First-principles data

SrCoPt3As6 (space group C2/c) by PBE → V/N 19.3 Å^3/atom
CdSnS2 (space group P4mm) by SCAN (remark: doubtful) → DOS within ~0.2 eV of E_F 0.065 states/eV per atom
MgZnO2 (space group R3m) by mBJ → calculated E_g^dir 3.447 eV [measured: MgZnO2 (alloy, P63mc): band gap 4.5 eV (film)]
fcc Co by PBEsol → C12 201.9 GPa, C44 167.8 GPa, largest on-site spin moment 1.582 μ_B, Poisson's ratio (Voigt–Reuss–Hill average) 0.295, longitudinal acoustic velocity (polycrystalline average) 6.564 km/s, speed of sound (shear waves, polycrystal) 3.542 km/s [measured: C12 160 GPa (298 K), C44 92 GPa (298 K), Poisson's ratio 0.337 (β (fcc), 298 K); Co (P63/mmc): longitudinal speed of sound 5.88 km/s (293 K), transverse speed of sound 3.1 km/s (293 K); Co (cubic close-packed (fcc), nanocrystalline, Fm-3m): ordered moment 1.8 μB (film, 21.6 nm, for Co, 300 K, SQUID magnetometry)]
ordered In0.25Ga0.75Sb (space group P-4m2) by PET-MAD-S 1.6 (machine-learned potential) → C44 33.86 GPa, Poisson's ratio (Voigt–Reuss–Hill average) 0.263, H_V (empirical estimate) 3.927 GPa, longitudinal acoustic velocity (polycrystalline average) 3.820 km/s, speed of sound (shear waves, polycrystal) 2.167 km/s, Debye temperature derived from elastic moduli 229.8 K
CaHfAg2Sn4 (space group P4/mmm), -0.5% uniaxial strain along [110] by r2SCAN → calculated energy band gap 0.00 eV
In2NSb (space group P3m1) by SevenNet-l3i5 (machine-learned potential) → V/N 23.5 Å^3/atom
NbTa2O6 (space group P-3m1), -2.4% biaxial strain in the (0001) plane by PBE → V/N 10.3 Å^3/atom
ordered PbSi1.5Ge2.5 (space group I-4m2) by rev-vdW-DF2 → lowest zone-center optical phonon frequency (negative if imaginary) 29.15 cm⁻¹
SrPbTi2O6 (space group Imm2), +3% uniaxial strain along [001], other dimensions held by PBE+U (remark: doubtful: it includes the strain energy of another functional's geometry) → strain energy 9.635 meV/atom
MgCo2O3 (space group P3m1) by AM05+U → largest on-site spin moment 2.736 μ_B
B1 CsBr by PBE+D3(BJ) → electron effective mass m* 0.38 m_e
FeCoPdNi (space group Pmmm), -3% uniaxial strain along [100] by PBEsol → net spin moment 1.37 μB per atom [measured: unstrained FeCoPdNi (alloy, Fm-3m): saturation moment per atom 1.453 μB (50 K, isothermal magnetization)]
CaBiS2F (space group P4/nmm) by LDA → calculated energy band gap 0.70 eV
MoS2, sheet by PBEsol → ionization potential (IP) 5.97 eV
Ga3P2As (space group Imm2) by LDA → calculated energy band gap 1.28 eV